{"compound": "bcc tungsten", "method": "PET-OMat, Reuss's bound at 300 K, on a structure that the potential relaxed and DFT didn't", "bulk elastic modulus [GPa]": 289, "measured": "bulk modulus = 310 GPa (soft)"}
{"compound": "Mg10Si3O18H4", "space_group": "Pnn2", "method": "HSEsol", "elastic modulus C33 [GPa]": 298, "elastic modulus C44 [GPa]": 94.7, "elastic modulus C66 [GPa]": 94.5}
{"compound": "half-Heusler BiPdLa", "method": "optB88-vdW", "rigidity modulus μ of the isotropic aggregate [GPa]": 31.4, "orientation-averaged Young's modulus [GPa]": 82.4, "ν_iso": 0.311, "elastic modulus C11 [GPa]": 125, "elastic modulus C12 [GPa]": 46.8, "elastic modulus C13 [GPa]": 46.8, "measured": "Young's modulus = 83 GPa (half-Heusler, polycrystal, PEM)"}
{"compound": "scheelite-type calcium molybdate", "space_group": "I41/a", "method": "GGA-PBEsol", "ΔH_f [eV/atom]": -2.60, "measured": "formation enthalpy = -2.6705 eV/atom (tetragonal, 298 K)"}
{"compound": "In3La", "space_group": "Pm-3m", "method": "r²SCAN", "unit cell dimension a [Å]": 4.767, "measured": "a = 4.739 Å"}
{"compound": "β-gallium(III) oxide", "space_group": "C2/m", "method": "HSE06", "unit cell dimension a [Å]": 12.278, "lattice constant b [Å]": 3.042, "unit-cell parameter c [Å]": 5.809, "lattice angle β [deg]": 103.83, "measured": "a = 4.982, c = 13.433 Å (298 K, on the paper's own axes)"}
{"compound": "B1 rubidium bromide", "method": "MS2", "rigidity modulus μ of the isotropic aggregate [GPa]": 7.03, "orientation-averaged Young's modulus [GPa]": 18.0, "ν_iso": 0.283, "elastic modulus C11 [GPa]": 33.2, "elastic modulus C12 [GPa]": 4.2, "elastic modulus C13 [GPa]": 4.2, "measured": "shear modulus = 6.5 GPa (298 K, Hill average of single-crystal elastic constants, ultrasonic), Young's modulus = 17 GPa (polycrystal, 298 K), Poisson's ratio = 0.301 (rock salt, single crystal, 300 K, Hill average of measured single-crystal constants, ultrasonic pulse), C11 = 31.7 GPa (single crystal, 298 K, adiabatic), C12 = 4.8 GPa (single crystal)"}
{"compound": "rubidium graphite", "space_group": "Fddd", "method": "optB88-vdW", "atomic volume [Å³/atom]": 13.4}
{"compound": "full-Heusler GaVCo2", "method": "HSE06", "ΔH_f [eV/atom]": -0.30, "measured": "formation enthalpy = -113 kJ/mol, or -0.294 eV per atom (at 298 K, by direct synthesis calorimetry)"}
{"compound": "Os2Sc", "space_group": "P63/mmc", "method": "RPBE", "ΔH_f [eV/atom]": -0.38}
{"compound": "alpha-potassium hydrogen difluoride", "space_group": "I4/mcm", "method": "GGA-PBE", "remark": "the highest of several in any direction", "ω_LO(Γ) [1/cm]": 1722}
{"compound": "titanite-type CaSi2O5", "space_group": "C2/c", "method": "HSE06+D3", "atomic volume [Å³/atom]": 9.8, "measured": "volume = 10.00 Å³/atom (diffraction)"}